[r2SCAN] thorium disilicide (Fm-3m): average volume per atom = 26 A^3/atom [experiment: ThSi2 (P6/mmm): volume = 19.35 Å³/atom (diffraction)]
[rev-vdW-DF2] Nb3SnS8 (P-4m2): average volume per atom = 20 A^3/atom
[PBEsol] ZrAu2 (I4/mmm): average volume per atom = 18 A^3/atom
[PBEsol] Pb2SeTe (R-3m): average volume per atom = 31 A^3/atom
[PBE] ordered CsFeCl1.5I1.5 (Cm): average volume per atom = 36 A^3/atom
[r2SCAN] Ca3Au8 (Im-3m), at p = 6 GPa: average volume per atom = 21 A^3/atom
[r2SCAN] HfTi2TaSi4 (Pmmm), at p = 16 GPa: average volume per atom = 14 A^3/atom
[LDA] ordered Ge0.625Si0.375 (P3m1): average volume per atom = 21 A^3/atom
[PBE] DyNiPb4 (Cmcm): average volume per atom = 27 A^3/atom
[PBE+D3(BJ)] Ga5PAs4 (R3m): average volume per atom = 23 A^3/atom
[rVV10] Mg3GeO4 (Cm): average volume per atom = 11 A^3/atom
[PBEsol] silver gallate (P3m1): average volume per atom = 13 A^3/atom [experiment: AgGaO2 (Pna21): volume = 13.59 Å³/atom (293 K, diffraction)]
[LDA] ordered CdSe0.75S0.25 (Pm-3m), -1% biaxial strain parallel to (001): average volume per atom = 21 A^3/atom
[SCAN] fcc elemental tin: average volume per atom = 28 A^3/atom [experiment: Sn (I41/amd): volume = 27.06 Å³/atom (298 K, diffraction)]
[PET-OMAD-S (machine-learned potential)] Cd3ZnS3Se (R3m): average volume per atom = 24 A^3/atom
[LDA] CoAuTl3 (P3m1): average volume per atom = 21 A^3/atom